At the LAK level, In4(P2S6)3 (P2_1/c) shows a calculated bandgap energy of 2.08 eV.
According to vdW-DF2, K2WO4 (C2/m) has a unit-cell parameter a of 12.547 Å, a lattice constant b of 6.213 Å, a c lattice constant of 7.669 Å and a β angle of 116.01 deg. As measured, K2WO4 (C2/m) has a = 12.39, b = 6.105, c = 7.56 Å (crystal structure determination, on the paper's own axes).
According to HSEsol, intermetallic LaTi2Al20 (Fd-3m) has a unit-cell parameter a of 14.608 Å. As measured, it has a = 14.771 Å (298 K, diffraction).
At the revPBE level, Fe3Al2Si4 (iron aluminum silicide) (Cmcm) shows a spin magnetic moment of Fe of 0.00 μ_B.
According to revPBE+D3, FePS3 (C2/m) (remark: D3 may have made this false; the highest of several in any direction) has a zone-center LO phonon frequency of 575 cm-1.
At the vdW-DF-cx level, scandium chloride (R-3) shows a formation energy of -2.31 eV per atom. As measured, it has a formation enthalpy of -220.8 kcal/mol (298 K).
According to revPBE+D3, skutterudite rhodium triarsenide has a unit-cell parameter a of 8.427 Å. Experimentally, RhAs3 (Im-3) has a = 8.443 Å (skutterudite, 298 K).
According to MS2, intermetallic PrPt2 (Fd-3m) has a unit-cell parameter a of 7.709 Å. In the lab, PrPt2 (Fd-3m) shows a = 7.709 Å.
At the r2SCAN+D3 level, intermetallic Mn3Sn (P6_3/mmc) shows an aggregate shear modulus of 43.0 GPa, a Young's modulus of a randomly oriented polycrystal of 108 GPa and an isotropic Poisson ratio ν of 0.254.
At the vdW-DF2 level, HgIn2Te4 (mercury indium telluride) (I-42m) shows an aggregate shear modulus of 10.4 GPa, a Young's modulus of a randomly oriented polycrystal of 26.8 GPa, an isotropic Poisson ratio ν of 0.291, a single-crystal elastic constant C11 of 30.8 GPa, a single-crystal elastic constant C12 of 20.4 GPa and a single-crystal elastic constant C13 of 15.6 GPa. As measured, HgIn2Te4 (I-42m) has a C11 of 43.1 GPa (defect stannite, single crystal, 77 K, ultrasonic), a C12 of 25.4 GPa (defect stannite, single crystal, ultrasonic pulse superposition) and a C13 of 21.8 GPa (defect stannite, single crystal, ultrasonic pulse superposition).
At the BEEF-vdW level, melilite-type Sr2CdGe2OS6 shows a V/N of 25.3 Å^3/atom.
At the DFT (r2SCAN) level, half-Heusler MnIrSn shows a V/N of 19.3 Å^3/atom. As measured, it has a volume of 19.69 Å³/atom (diffraction).
According to revTPSS, NaVSi2O6 pyroxene has a formation energy of -2.58 eV per atom.
At the r2SCAN0 level, BaV2O5(SeO3) (Pnma) shows a calculated smallest direct gap of 4.36 eV. Measurements on it find a band gap of 2.13 eV (powder, UV-vis diffuse reflectance).
According to PBE+D3, rock-salt lead selenide (Fm-3m) (remark: of the electrons alone, at long wavelengths) has a real part of the refractive index of 4.68 and a double refraction of 0.000. Experiment gives it a refractive index of 4.74 (at 10420 nm).
At the vdW-DF-cx level, bytízite (Cu3SbSe3) shows a formation energy of -0.10 eV per atom. Experiment gives Cu3SbSe3 (Pnma) a formation enthalpy of -164 kJ/mol (powder, 298 K, EMF).
According to HSE06+D3, tetragonal thallium monoselenide has a unit-cell parameter a of 7.887 Å and a c lattice constant of 6.928 Å. As measured, TlSe (I4/mcm) has a = 8.02, c = 7 Å.
At the revTPSS level, RbTi2(PO4)3 (R-3c) shows a formation energy of -2.58 eV per atom.
According to DFT (LDA), 2H-molybdenum diselenide has a V/N of 19.4 Å^3/atom.
At the r2SCANh level, GdMnO3 (Pnma) shows a V/N of 11.6 Å^3/atom. Experimentally, it has a volume of 11.59 Å³/atom (diffraction).
According to r2SCAN+rVV10, cadmium indium sulfide (Fd-3m) has a cohesive energy E_coh of 3.52 eV per atom.
At the PBE+D3 level, TmPt3 (Pm-3m) shows a formation energy of -1.08 eV per atom. Measurements on it find a formation enthalpy of -364.4 kJ/mol (powder, direct synthesis calorimetry).
At the revPBE level, barium zinc pyrophosphate (P-1) shows an ε∞ of 2.80.
According to AM05, orthorhombic Sb2Se3 (Pnma) (remark: without LO-TO splitting) has a highest-frequency Γ mode without LO–TO splitting of 222 cm-1. Measurements on it find a highest zone-centre phonon of 213 cm⁻¹ (at 300 K, by Raman spectroscopy, on a single crystal).
At the DFT (r2SCAN) level, B1 sodium fluoride shows a highest zone-center phonon frequency with LO-TO splitting of 420 cm-1 and a zone-center LO phonon frequency of 420 cm-1. In experiments on it, the zone-centre LO phonon is 422 cm⁻¹ (single crystal).
According to vdW-DF3-opt2, neodymium orthoferrite perovskite (remark: 4f levels left out) has a calculated bandgap energy of 0.52 eV. When it is measured, the optical gap is 2.06 eV (orthorhombic).
At the LC-ωPBE level, rhombohedral Bi2Te3 (R-3m) (on the r2SCAN+rVV10 structure) shows a calculated smallest direct gap of 4.45 eV. Measurements on it find a smallest direct gap of 0.18 eV.
According to MS2, szomolnokite (FeSO4·H2O) has a formation energy of -1.23 eV per atom. Measurements on it find a formation enthalpy of -1243 kJ/mol for FeH2SO5 (298.15 K, compiled experimental value).
At the r2SCAN0 level, Tl2Hg3S4 (thallium mercury sulfide) (C2/c) shows a calculated smallest direct gap of 3.51 eV.
According to G0W0@PBE, CsCl-type CsI (Pm-3m) (on the r2SCAN+rVV10 structure) has a calculated bandgap energy of 6.01 eV. Measurements on CsI (Pm-3m) find a band gap of 6.2 eV.
According to DFT (r2SCAN), spinel tricobalt tetroxide (remark: the highest of several; with HSE06's ε∞) has a zone-center LO phonon frequency of 711 cm-1.
At the hybrid DFT (HSE06) level, boron sulfide-I shows a unit-cell parameter a of 4.740 Å, a lattice constant b of 10.892 Å, a c lattice constant of 19.351 Å and a β angle of 92.08 deg.